DFT results

Calculations on Nb10V14InSn7H2 (space group Cmmm, #65) with r2SCAN yield an average volume per atom of 16.3 A^3/atom. With r2SCAN+U, we obtain for TiV2O6 (space group P-1, #2) an average volume per atom of 11.6 A^3/atom. With r2SCAN+U, we obtain for LiFe4GaO8 (space group F-43m) an average volume per atom of 10.5 A^3/atom. Calculations on monoclinic vanadium(IV) oxide (space group P21/c, #14) (ISPIN = 1) with r2SCAN+U+rVV10 yield an average volume per atom of 9.6 A^3/atom. Experiment gives VO2 (P21/c) a volume of 9.79 Å³/atom (diffraction). With r2SCAN, we obtain for PtSiO4 (space group P-3, #147) an average volume per atom of 13.9 A^3/atom. Calculations on AuCrO2 (space group R-3m, #166) with r2SCAN+U+rVV10 yield an average volume per atom of 11.9 A^3/atom. Calculations on zinc monosulfide (ZnS) (space group P6422, #181) with r2SCAN yield an average volume per atom of 17.8 A^3/atom. When ZnS (4-layer polytype, P63mc) is measured, the volume is 19.81 Å³/atom (diffraction). With PBEsol, we obtain for NbVMn4 (space group F-43m) an average volume per atom of 12.1 A^3/atom. With r2SCAN, we obtain for MgInAlSiS6 (space group P31, #144) an average volume per atom of 22.9 A^3/atom. With r2SCAN, we obtain for Fe4CN3 (space group P-43m, #215) an average volume per atom of 10.7 A^3/atom. Calculations on ScIn5Al6O18 (space group Pmc21) with HSE06 yield an average volume per atom of 9.7 A^3/atom. With r2SCAN+rVV10, we obtain for Cu2MoTe5 (space group P1, #1) an average volume per atom of 25.8 A^3/atom. Calculations on Nb4Si (space group R-3, #148) with PBEsol yield an average volume per atom of 16.5 A^3/atom. With HSE06, we obtain for Cs6MgGe6Si2 (space group Fmm2, #42) an average volume per atom of 37.9 A^3/atom. Calculations on Li7Ni2N3 (space group P-3m1) with r2SCAN yield an average volume per atom of 10.7 A^3/atom. Calculations on TiRu3B2 (space group Pnma, #62) with r2SCAN yield an average volume per atom of 11.2 A^3/atom.